Computed values

| Formula | Symmetry | System | measured | Theory | Mean atomic volume [Å3/atom] |
|---|---|---|---|---|---|
| Zr-Ti-W compound ZrTiW | Imma, orthorhombic | - | - | GGA-PBE | 18.7 |
| Ca3SiO5 | P4/mmm | no spin | Ca3SiO5 (Cm): volume 13.36 Å³/atom (diffraction) | r²SCAN | 11.4 |
| yttrium tin sulfide (Y₂SnS₄) | Fd3̄m, cubic | - | - | r²SCAN | 27.5 |
| Pt₄La₂Ge₃P | P4mm, tetragonal | - | - | r²SCAN | 19.0 |
| Ni₃Mo₃BP₂ | P6̄2m, hexagonal | - | - | r²SCAN | 11.6 |
| actinium vanadium rhenium oxide (Ac₂VReO₆) | Fm3̄m, cubic | - | - | r²SCAN | 13.0 |
| K2Cu2TiS4 | P42/mcm | - | - | GGA-PBE | 22.5 |
| manganese tantalum molybdenum oxide (Mn₂TaMoO₆) | P2₁/c, monoclinic | - | - | r2SCAN+U | 11.3 |
| LuFe8Co4 | I4/mmm | - | - | GGA-PBE | 12.6 |
| Er-Au compound Er₁₁Au₃ | P2₁/m, monoclinic | - | - | GGA-PBEsol | 25.9 |
| lithium nickel silicide (LiNiSi₂) | Cmcm, orthorhombic | - | - | GGA-PBE | 13.1 |
| K2SnF6 | Fm-3m | - | - | GGA-PBE | 18.4 |
| Fe-Al compound Fe₈Al | R3̄, rhombohedral | - | - | r²SCAN | 11.9 |
| MnSnS2 | P4/nmm | - | - | r²SCAN | 27.7 |
| ZrTiBi | I4/mmm | - | - | r²SCAN | 22.0 |
| orthorhombic Mn2B | Fddd | - | Mn2B (I4/mcm): volume 9.29 Å³/atom (diffraction) | r²SCAN | 9.2 |